DFT results

Calculations on PbCuHF6 (space group P-1, triclinic) with r2SCAN shifted to the HSE06 gap yield a calculated absorption edge offset above Eg of 0.00 eV, a threshold energy for direct absorption of 10 per micrometer of 2.47 eV, an optical absorption coefficient for vertical transitions at a wavelength of 589 nm of 0.00 per μm and a limiting efficiency of a 0.5-micrometre-thick solar cell based on the direct absorption spectrum of 14.6 %.
Calculations on NpCo2Rb2S4 (space group C2/m, monoclinic) with r2SCAN yield an electronic density of states at the Fermi level N(EF) of 0.22 per eV per atom.
Calculations on ZnLi2Se2 (space group P3m1, trigonal) with HSE06 yield a calculated VBM–CBM gap of 2.51 eV.
With r2SCAN+U, we obtain for Mg30NiCrO32 (space group P4/mmm) a saturation magnetic polarisation Js of 0.12 T.
Calculations on V3Ti2B6 (space group Cmmm, orthorhombic) with r2SCAN yield a product of resistivity and electron mean free path along the least favourable axis of 34.3 ×10⁻¹⁶ Ω m².
Calculations on Rh4ZrSr2Sb3 (space group P-4m2, tetragonal) with r2SCAN yield a shear modulus of 35.8 GPa, a Young's modulus of 96.8 GPa, a ν of 0.35, a mass density of 7.92 g/cm^3, a bulk modulus under hydrostatic loading of 107 GPa and a universal anisotropic index of 0.24.
Calculations on Ag2Hf (space group I4/mmm, tetragonal) with r2SCAN yield an Im ε_inter at ħω = 3 eV of 10 and an Im ε_inter at ħω = 5 eV of 9.3.
With r2SCAN, we obtain for Rh2NiFe (space group P4/mmm, tetragonal) a stiffness coefficient c11 of 293 GPa, a stiffness coefficient c12 of 142 GPa, a stiffness coefficient c13 of 194 GPa, a stiffness coefficient c33 of 274 GPa, a stiffness coefficient c44 of 149 GPa and a stiffness coefficient c66 of 111 GPa.
Calculations on K3TeO3F3 (space group R3, rhombohedral) with r2SCAN yield a bulk elastic modulus of 37 GPa.
With r2SCAN, we obtain for In2CuMg (space group Cmcm, orthorhombic) a ħω_p of 6.31 eV, a r.m.s. Fermi speed of 11.1 ×10⁵ m/s, a product of resistivity and mean free path of 14.4 ×10⁻¹⁶ Ω m², a plasma frequency along the direction where it is lowest of 5.27 eV, a maximum plasma frequency of 6.83 eV and a ρ × λ (best axis) of 12.5 ×10⁻¹⁶ Ω m².
Calculations on Cu2YRbSb2 (space group P-3m1, trigonal) with r2SCAN+rVV10 yield an Im ε_inter at ħω = 0.5 eV of 0.99, an Im ε_inter at ħω = 0.75 eV of 0.15, an Im ε_inter at ħω = 1 eV of 1.0, an Im ε_inter at ħω = 1.25 eV of 2.5, an Im ε_inter at ħω = 1.5 eV of 5.1 and an Im ε_inter at ħω = 2 eV of 15.
Calculations on LaRhN3 (space group Cmmm) with r2SCAN yield a product of resistivity and electron mean free path along the least favourable axis of 44.6 ×10⁻¹⁶ Ω m².
Calculations on C22H36CdN6O10S4 (space group P-1, triclinic) with r2SCAN + spin-orbit coupling yield a VB spin splitting of 0.00 meV, a k-linear spin-splitting coefficient of the valence band of 0.00 eV Å, a magnitude of the conduction-band spin splitting of 0.00 meV and a coefficient α of the linear-in-k spin splitting in the conduction band of 0.00 eV Å.
With r2SCAN, we obtain for Sn3InRh2Ca2 (space group Cm, monoclinic) a Bader partial charge averaged over Ca sites of 1.38 e, a Bader partial charge averaged over Rh sites of -1.20 e, a Bader partial charge averaged over In sites of 0.00 e and a Bader partial charge averaged over Sn sites of -0.12 e.
With r2SCAN, we obtain for AlZnAu6Ba2 (space group R-3m, rhombohedral) a 5d-projected local density of states at the Fermi level per eV per barium atom of 0.57, a 5d-projected local density of states at the Fermi level per eV per gold atom of 0.061, a 3d-projected local density of states at the Fermi level per eV per zinc atom of 0.011 and a 3p-projected local density of states at the Fermi level per eV per aluminum atom of 0.38.
With r2SCAN, we obtain for Fe5VHf4 (space group P4/mmm, tetragonal) a Hf 5d orbital occupancy per atom of 3.2, a centroid of the occupied Hf 5d PDOS (EF = 0) of -2.39 eV, a V 3d orbital occupancy per atom of 3.9, a centroid of the occupied V 3d PDOS (EF = 0) of -2.18 eV, a Fe 3d orbital occupancy per atom of 6.9 and a centroid of the occupied Fe 3d PDOS (EF = 0) of -1.97 eV.
Calculations on Cd4PoSe3 (space group Pmm2) with r2SCAN+rVV10 yield a Fermi-level density of states g(EF) in the presence of SOC of 0.007 per eV per atom.
With r2SCAN + spin-orbit coupling, we obtain for BaAl2Cl8 (space group P2/c) a r²SCAN bandgap including SOC of 6.25 eV.
With r2SCAN, we obtain for beta-ReTlO4 an electron effective mass mn* (density of states) of 6.2 mₑ, a conduction-band effective DOS at 300 K of 3.9e+20 cm⁻³, an energy of the next conduction band above the lowest one of 0.00 eV, a hole effective mass of 3.1 mₑ, a DOS effective mass m*_DOS (holes) of 6.9 mₑ and a valence-band effective DOS at 300 K of 4.5e+20 cm⁻³.
With r2SCAN+rVV10, we obtain for CsThS2F (space group P21/m) a Cs 5p orbital occupancy per atom of 6.0, a VBM-referenced center of mass of the occupied Cs 5p partial DOS of -6.82 eV, a Th 6d orbital occupancy per atom of 2.0, a VBM-referenced center of mass of the occupied Th 6d partial DOS of -2.87 eV, a Th 5f orbital occupancy per atom of 0.6 and a VBM-referenced center of mass of the occupied Th 5f partial DOS of -1.18 eV.
With r2SCAN shifted to the HSE06 gap, we obtain for ZnCaOSe (space group P63mc, hexagonal) a RI at 589 nm (polarization ⊥ c) of 2.33 and an index of refraction for c-polarized light (589 nm) of 2.18.
Calculations on Ca2Sr2Sb2O (space group I4/mmm, tetragonal) with r2SCAN+rVV10 yield a stiffness coefficient c11 of 103 GPa, a stiffness coefficient c12 of 32.1 GPa, a stiffness coefficient c13 of 24.2 GPa, a stiffness coefficient c33 of 93.9 GPa, a stiffness coefficient c44 of 29.5 GPa and a stiffness coefficient c66 of 52.7 GPa.
With r2SCAN, we obtain for IrNi3Y4 (space group Pmm2, orthorhombic) a R(450 nm) of 56 %, a R(550 nm) of 57 %, a R(633 nm) of 60 % and a R(650 nm) of 60 %.
Calculations on K4P4O8N4H4·4H2O (space group P21/c, monoclinic) with r2SCAN yield a volume of 11.7 A^3/atom. As measured, it has a volume of 11.87 Å³/atom (diffraction).